With HSE03, we obtain for Al3As2Sb in Cmc2_1, #36 a calculated direct band gap of 1.706 eV.
Calculations on WZrS2Te2 in P3m1, #156 (at a pressure of 4 GPa) with r2SCAN yield a calculated VBM–CBM gap of 0.0 eV.
Calculations on InRh2Ba in R-3m, #166 with PBEsol yield an orientationally averaged ρλ figure of merit of 15.71 10⁻¹⁶ Ω m², a product of resistivity and electron mean free path in the ab plane of 11.61 10⁻¹⁶ Ω m², a bulk resistivity × MFP, c direction of 53.71 10⁻¹⁶ Ω m², an isotropic Poisson ratio (VRH) of 0.322, a speed of sound (longitudinal, polycrystalline) of 3.730 km s⁻¹ and an aggregate shear-wave velocity VS of 1.913 km s⁻¹.
With PBEsol, we obtain for GaAgY2 in P4/mmm, #123 a volume of 22 Å³/atom.
Calculations on AuRbS2 in P4/mbm, #127 with LDA yield a ΔHf of -0.7 eV atom⁻¹.
Calculations on HgAgNaSiSeTe3 in P1, #1 with PET-OMAD-S (machine-learned potential) yield a ΔHf of -0.2 eV atom⁻¹.
With BLYP, we obtain for Mg5S2Te3 in I-4m2 (+3.6% shear strain between [110] and [001]) a calculated VBM–CBM gap of 2.1 eV.
With LDA, we obtain for InZr4 in I4/m, #87 an average DOS within approximately ±0.4 eV of the Fermi level of 1.175 states/eV per atom.
Calculations on ZnLuCa in I4mm, #107 with HSE06 yield a ΔHf of -0.1 eV atom⁻¹.
Calculations on PbSn2Si in I-42d, #122 (+2% [110] uniaxial strain) with MACE-MPA-0 (machine-learned potential) yield a volume of 33 Å³/atom.
Calculations on Au2AsPO8 in C2 (+2.4% uniaxial strain along [010]) with r2SCAN yield a c lattice constant of 7.771 Å and a crystallographic density Dx of 5.848 g/cm3.
Calculations on IrMo in Cmmm, #65 with r2SCAN yield an average DOS within approximately ±0.2 eV of the Fermi level of 0.815 states/eV per atom, an avg. Fermi velocity vF of 3.877 10⁵ m/s, a direction-averaged ωp of 5.480 eV and an orientationally averaged ρλ figure of merit of 8.226 10⁻¹⁶ Ω m².
With r2SCAN, we obtain for CdBa2TeO6 in R-3, #148 (biaxially strained by +2.4% in the (0001) plane) an εzz (z normal to the (0001) plane) of -1.856 %.
Calculations on MoWSi4 in P4/nmm, #129 with PBEsol yield a calculated VBM–CBM gap of 0.0 eV.
With r2SCAN+D3(BJ), we obtain for AlPGeS in P3m1 (remark: without LO-TO splitting) a highest-frequency Γ mode without LO–TO splitting of 453 1/cm.
Calculations on PbCd3Se3Te in Pmm2 (+3% biaxial strain in the (010) plane, other dimensions held) with r2SCAN (remark: without LO-TO splitting) yield a highest-frequency Γ mode without LO–TO splitting of 161 1/cm.
Calculations on InYO3 in Pnma, #62 (at a pressure of 4.5 GPa) with r2SCAN yield a cell length a of 5.787 Å, a lattice parameter b of 7.994 Å, a c lattice constant of 5.443 Å, a crystallographic density Dx of 6.640 g/cm3, an average nearest-neighbour interatomic distance of 2.150 Å and a minimum first-shell distance around In of 2.120 Å.
With DSH, we obtain for Sr2CuInO3S in P4/nmm (+0.8% biaxial strain in the (001) plane) a calculated direct band gap of 2.977 eV. In the lab, unstrained Sr2CuInO3S (P4/nmm) shows a band gap of 2.29 eV (powder, diffuse reflectance).
Calculations on SrCuIn2Ge in I4mm with optB88-vdW (remark: doubtful: it includes the strain energy of another functional's geometry) yield a ΔHf of -0.3 eV atom⁻¹.
Calculations on GaCoFeV in F-43m, #216 (biaxially strained by -0.8% in the (001) plane) with PBEsol+SOC yield a total magnetic moment per atom of 0.2 Bohr magnetons per atom.
Calculations on CrNb2Ti in P4/mmm, #123 (lattice parameters set to TiV2Cr values) with PBEsol yield an average DOS within approximately ±0.2 eV of the Fermi level of 1.183 states/eV per atom and an avg. Fermi velocity vF of 4.345 10⁵ m/s.
With HSE06, we obtain for ZnSr2Ba in I4/mmm, #139 a lowest optical-branch frequency at the BZ center (negative for an imaginary mode) of 49.38 1/cm.
With PBEsol, we obtain for GaHf2C in R-3m, #166 (lattice parameters set to Ti2GaC values) a product of resistivity and electron mean free path in the ab plane of 11.25 10⁻¹⁶ Ω m² and a bulk resistivity × MFP, c direction of 19.61 10⁻¹⁶ Ω m².
Calculations on Fe2Mn2N in P4/mmm, #123 with r2SCAN (remark: doubtful) yield a max. atomic spin moment ms of 3.143 μ_B.
Calculations on GaAl3Mg2O8 in R-3m, #166 with PBEsol yield a mean electronic dielectric constant ε∞ of 3.274, a direction-averaged n(0) of 1.810 and an optical birefringence (extraordinary minus ordinary) of 0.036.
With rev-vdW-DF2, we obtain for WNbS2Te2 in P3m1, #156 (remark: without LO-TO splitting) a highest-frequency Γ mode without LO–TO splitting of 368 1/cm.
Calculations on CuAgHgSnS4 in I-4 (+2.25% biaxial strain in the (001) plane, other dimensions held) with PBEsol yield a lowest optical-branch frequency at the BZ center (negative for an imaginary mode) of 38.33 1/cm.
With LDA, we obtain for PbNi2Ti in Fm-3m, #225 a ΔHf of -0.2 eV atom⁻¹.
With r2SCAN+rVV10, we obtain for ZnNi5Se in P4/mmm, #123 (remark: doubtful: the average over energy may be far from the value at the Fermi level itself, and can even change the other way) an average DOS within approximately ±0.2 eV of the Fermi level of 0.443 states/eV per atom.
Calculations on Zn3BeTe4 in I-42m, #121 (biaxially strained by -2% in the (001) plane) with OFR2 yield a calculated VBM–CBM gap of 2.0 eV.
With SevenNet-l3i5 (machine-learned potential), we obtain for LaScIn2O6 in R-3 (on the lattice of LaAlIn2O6) a lowest optical-branch frequency at the BZ center (negative for an imaginary mode) of 105.3 1/cm.
With r2SCAN, we obtain for Lu4Ba3O9 in R32, #155 a lowest optical-branch frequency at the BZ center (negative for an imaginary mode) of 24.45 1/cm, a mean electronic dielectric constant ε∞ of 4.023, a direction-averaged n(0) of 2.006 and an optical birefringence (extraordinary minus ordinary) of 0.043.